Computed values

Crystal; Space group; Case; Functional; Remark; Result; experiment
kesterite AgCuZnSnSe4; -; -; HSE12; -; calculated smallest direct gap 1.230 eV; AgCuZnSnSe4 (alloy, I-4): band gap = 1.12 eV (film)
orthorhombic BaSi2; Pnma; +1.6% biaxial strain in the (010) plane, other dimensions held; HSE; -; calculated band gap 1.45 eV; unstrained BaSi2 (orthorhombic BaSi2 type, Pnma): band gap = 1.3 eV (300 K, indirect)
cubic intermetallic CaRuPdIn; F-43m, cubic; -; HISS+SOC; without LO-TO splitting; top optical phonon 241 cm-1; -
rhombohedral NaLaTe2 (sodium lanthanum telluride); R-3m, rhombohedral; -; GGA-PBEsol; -; calculated smallest direct gap 2.079 eV; -
Co4PtAl5; P4/mmm; -; optB88-vdW; -; density of states within about 0.2 eV of the Fermi level 0.355 states/eV per atom; -
cubic FrCsPb2F6 (francium cesium lead fluoride); Fm-3m, cubic; -; r²SCAN; -; energy of formation -2.69 eV/atom; -
cubic intermetallic CoV; Pm-3m, cubic; -; HSE; -; volume 12.3 Å³/atom; -
Mg2GaPN4; Pmn21; +1.6% biaxial strain in the (001) plane; GGA-PBEsol; -; volume 11.3 Å³/atom; -
GeSO; Cm; -; LDA; -; volume 14.8 Å³/atom; -
orthorhombic Ca2BiSb2 (calcium bismuth antimonide); Immm, orthorhombic; (100) in-plane biaxial strain of -1.2%; rev-vdW-DF2; -; volume 30.7 Å³/atom; -
Mg5ZnO6; P4/mmm; +3% biaxial strain in the (001) plane, other dimensions held; rigid-ion Morse (force field); -; "energy relative to the unstrained cell 18.89 meV/atom; mean in-plane stress, positive in tension 9.707 GPa"; -
hexagonal SrHgSi (strontium mercury silicide); P63/mmc, hexagonal; -; LDA; -; volume 24.4 Å³/atom; -